Simulation summary

- Cs3TlF6 (I4/mmm): r2SCAN meta-GGA (remark: has imaginary modes; without LO-TO splitting) top zone-centre optical mode 482 cm⁻¹
- BiSiTe3 (P-31m): r²SCAN+rVV10 (remark: without LO-TO splitting) top zone-centre optical mode 496 cm⁻¹
- SrHg2O2Cl2 (P21/c): r2SCAN meta-GGA (remark: without LO-TO splitting) top zone-centre optical mode 565 cm⁻¹
- LaPS (Pnma): r2SCAN meta-GGA (remark: without LO-TO splitting) top zone-centre optical mode 367 cm⁻¹
- InAlVF6 (P312): r²SCAN+U (remark: without LO-TO splitting) top zone-centre optical mode 568 cm⁻¹
- SbAsO4 (P21/m): r²SCAN+rVV10 (remark: without LO-TO splitting) top zone-centre optical mode 899 cm⁻¹
- BN (Fmm2): r²SCAN+rVV10 (remark: without LO-TO splitting) top zone-centre optical mode 1372 cm⁻¹ [measured: BN (hexagonal, AA' stacking, P63/mmc): highest zone-centre phonon 1367 cm⁻¹ (infrared spectroscopy)]
- CsYbS2 (P63/mmc): r²SCAN+rVV10 (remark: without LO-TO splitting) top zone-centre optical mode 270 cm⁻¹
- BaZn3Sn4O12 (Im-3): r2SCAN meta-GGA (remark: without LO-TO splitting) top zone-centre optical mode 674 cm⁻¹
- CaSiF6 (R-3): r2SCAN meta-GGA (remark: without LO-TO splitting) top zone-centre optical mode 714 cm⁻¹
- Ti5Ge3 (P63/mcm): r2SCAN meta-GGA (remark: without LO-TO splitting) top zone-centre optical mode 378 cm⁻¹
- BaLaGa3O7 (Cmm2): r2SCAN meta-GGA (remark: without LO-TO splitting) top zone-centre optical mode 812 cm⁻¹
- Ag3In2GaSe6 (C2): r²SCAN+rVV10 (remark: without LO-TO splitting) top zone-centre optical mode 248 cm⁻¹
- Sr2Zn2Sb2O (P63/mmc): r2SCAN meta-GGA (remark: without LO-TO splitting) top zone-centre optical mode 560 cm⁻¹
- Rb2Ni3S4 (Fmmm): r2SCAN meta-GGA (remark: without LO-TO splitting) top zone-centre optical mode 376 cm⁻¹
- Sr4LaO(BO3)3 (Cm): r2SCAN meta-GGA (remark: without LO-TO splitting) top zone-centre optical mode 1313 cm⁻¹
- Ge3As2Te6 (R3m): r²SCAN+rVV10 (remark: without LO-TO splitting) top zone-centre optical mode 203 cm⁻¹
- C26H20CoN10S2 (C2/m): r²SCAN+rVV10 (remark: without LO-TO splitting) top zone-centre optical mode 3275 cm⁻¹
- Ba4La2RuSbO12 (C2/m): r2SCAN meta-GGA (remark: without LO-TO splitting) top zone-centre optical mode 730 cm⁻¹
- CaNi2Si2 (I4/mmm): r2SCAN meta-GGA (remark: without LO-TO splitting) top zone-centre optical mode 358 cm⁻¹
- Ga2Te2S (Imm2): r²SCAN+rVV10 (remark: without LO-TO splitting) top zone-centre optical mode 372 cm⁻¹
- Sr(SCN)2 (C2/c): r2SCAN meta-GGA (remark: without LO-TO splitting) top zone-centre optical mode 2099 cm⁻¹
- LaNbO4 (Cmc21): r2SCAN meta-GGA (remark: without LO-TO splitting) top zone-centre optical mode 804 cm⁻¹ [measured: LaNbO4 (monoclinic fergusonite, C2/c): highest zone-centre phonon 803.4 cm⁻¹ (powder, 300 K, Raman spectroscopy)]
- CuNiF5 (P-1): PBEsol+U (remark: without LO-TO splitting) top zone-centre optical mode 651 cm⁻¹
- Ca2V3O8 (C2/m): r²SCAN+U (remark: without LO-TO splitting) top zone-centre optical mode 718 cm⁻¹
- AuSb2F12 (P-1): r²SCAN+rVV10 (remark: without LO-TO splitting) top zone-centre optical mode 699 cm⁻¹
- Hf2Ni (I4/mcm): r2SCAN meta-GGA (remark: without LO-TO splitting) top zone-centre optical mode 213 cm⁻¹
- NpPS4 (I41/acd): r2SCAN meta-GGA (remark: without LO-TO splitting) top zone-centre optical mode 591 cm⁻¹
- Cs2NaInCl6 (Fm-3m): r²SCAN+rVV10 (remark: without LO-TO splitting) top zone-centre optical mode 298 cm⁻¹ [measured: highest zone-centre phonon 294.6 cm⁻¹ (single crystal, Raman spectroscopy)]
- Sc2S3 (R-3): r2SCAN meta-GGA (remark: without LO-TO splitting) top zone-centre optical mode 353 cm⁻¹
- SrAlSiH (P3m1): r2SCAN meta-GGA (remark: without LO-TO splitting) top zone-centre optical mode 1286 cm⁻¹
- Ag3Sc(AsO4)2 (C2/m): r2SCAN meta-GGA (remark: has imaginary modes; without LO-TO splitting) top zone-centre optical mode 854 cm⁻¹